{"compound": "S5Se3W4", "space_group": "#8", "system": "neutral vacancy on the Se sublattice (V_Se) (site 2 of 3), simulation box of 24 atoms", "method": "r2SCAN+D3(BJ)", "calculated widest gap near the Fermi level [eV]": 0.567, "calculated gap between filled and empty levels [eV]": 0.567}
{"compound": "CN3Ti4(1 1 0)", "space_group": "#123", "system": "d_slab = 10.7 Å", "method": "DFT-PBE", "density of states within about 0.2 eV of the Fermi level [states/eV per atom]": 0.455}
{"compound": "GdScO3", "space_group": "Pnma", "system": "(001) surface, 10.9 Å film", "method": "DFT-PBEsol", "net moment [μB/atom]": 1.40}
{"compound": "Fe2CoAl", "space_group": "P4/mmm", "system": "(110) surface, 3.8 Å film", "method": "MACE-MPA-0 (machine-learned potential)", "surface energy [J/m2]": 1.90}
{"compound": "MgO2Zn", "space_group": "#65", "method": "DFT-PBE", "lattice constant a [Å]": 7.881, "lattice constant b [Å]": 7.887, "lattice constant c [Å]": 3.302, "density [g/cm³]": 3.937, "mean distance to the nearest neighbour [Å]": 1.971, "shortest distance between two atoms [Å]": 1.957}
{"compound": "alpha-Zr(11-20)", "system": "d_slab = 4.8 Å", "method": "DFT-r2SCAN", "surface energy [J/m2]": 1.75, "lab value": "Zr (α (hcp), P63/mmc): mean surface energy 1.9 J/m²"}
{"compound": "MoSe4Ta", "space_group": "#187", "system": "Nb on the Ta site (Nb_Ta), 1-in-4 replacement", "method": "LAK", "remark": "doubtful: it includes the strain energy of another functional's geometry", "substitution energy [eV]": -0.22}
{"compound": "CoGeIrSi(1 0 0)", "space_group": "#4", "system": "d_slab = 13.9 Å", "method": "DFT-r2SCAN", "remark": "doubtful: it includes the strain energy of another functional's geometry", "surface energy [J/m2]": 1.69}
{"compound": "Ge2NbSi2Ti(1 1 0)", "space_group": "#22", "system": "d_slab = 8.5 Å", "method": "DFT-PBEsol", "mean distance to the nearest neighbour [Å]": 2.541, "distance between the film's outermost nuclei [Å]": 7.626, "shortest distance between two atoms [Å]": 2.501}
{"compound": "MoS4Ta", "space_group": "#187", "system": "neutral vacancy on the Mo sublattice (V_Mo), biaxially strained by +1% in the (0001) plane, supercell of 24 atoms, pure-element chemical potentials", "method": "MACE-MPA-0 (machine-learned potential)", "remark": "doubtful: it includes the strain energy of another functional's geometry", "defect formation energy [eV]": 5.21}
{"compound": "anyuiite (AuPb2)", "method": "EAM (force field)", "remark": "doubtful: it relaxed to a cell whose proportions differ from the given one's by over 8%", "volume [Å³/atom]": 26.3, "lab value": "volume 25.13 Å³/atom (diffraction)"}
{"compound": "Ni2In-type AlZr2", "method": "DFT-PBE", "density of states within about 0.4 eV of the Fermi level [states/eV per atom]": 0.914}
{"compound": "MoRh", "space_group": "R-3m", "system": "neutral Rh vacancy, under -1% of biaxial strain in the (0001) plane ({111} on the underlying cubic axes), 32-atom cell", "method": "PBEsol+D3(BJ)-ATM", "density of states within about 0.4 eV of the Fermi level [states/eV per atom]": 0.986}
{"compound": "AgLuO12V4", "space_group": "#2", "system": "neutral vacancy on the O sublattice (v_O) (site 6 of 6), 36-site supercell, all Δμ = 0 relative to the elemental phases", "method": "DFT-PBEsol", "defect formation energy [eV]": 4.17}
{"compound": "Fe3Ni", "space_group": "Fm-3m", "method": "DFT-r2SCAN", "longitudinal speed of sound in a polycrystal [km/s]": 6.140, "transverse speed of sound in a polycrystal [km/s]": 3.340, "elastic Debye temperature [K]": 490.3}
{"compound": "BiLuO8V2", "space_group": "#82", "method": "PBE+U", "hole mass (harmonic mean over directions) [m_e]": 1.391, "energy of mixing from LuVO4 and BiVO4 in the I41/a structure [meV/atom]": 8.914}
{"compound": "Cd2HgS2Se(11-20)", "space_group": "#156", "system": "d_slab = 8.5 Å", "method": "RPBE", "calculated band gap [eV]": 1.51}
{"compound": "AlO3Y", "space_group": "#155", "system": "neutral vacancy on the O sublattice (V_O) (next to 2 Al and 2 Y), 40-site supercell, all Δμ = 0 relative to the elemental phases", "method": "DFT-PBE", "defect formation energy [eV]": 6.39}
{"compound": "SnCuO2", "space_group": "P4mm", "system": "sheet, 3 layers", "method": "PBE+D3+U+SOC", "remark": "doubtful", "work function [eV]": 5.20}
{"compound": "Hf3O8Zr", "space_group": "#111", "system": "neutral vacancy on the Hf sublattice (V_Hf) (site 2 of 2), 24-site supercell, all Δμ = 0 relative to the elemental phases", "method": "DFT-PBEsol", "defect formation energy [eV]": 16.72}
{"compound": "MgO3Zn2", "space_group": "#44", "system": "Mn on the Zn site (Mn_Zn), 1-in-10 replacement", "method": "DFT-PBE", "substitution energy [eV]": 0.22}
{"compound": "epsilon-FeSi-type NiSi", "system": "neutral vacancy on the Si sublattice (V_Si), supercell of 32 atoms, under silicon-rich conditions", "method": "SevenNet-l3i5 (machine-learned potential)", "defect formation energy [eV]": -0.53}
{"compound": "O4SiTi(1 0 0)", "space_group": "#65", "system": "d_slab = 15.7 Å", "method": "BLYP", "ionization energy [eV]": 7.22}
{"compound": "Ga4S2SeTe", "space_group": "#160", "system": "neutral S-on-Se antisite defect (S_Se), 32-site supercell, all Δμ = 0 relative to the elemental phases", "method": "PBE+D3", "remark": "doubtful: it includes the strain energy of another functional's geometry", "defect formation energy [eV]": -0.25}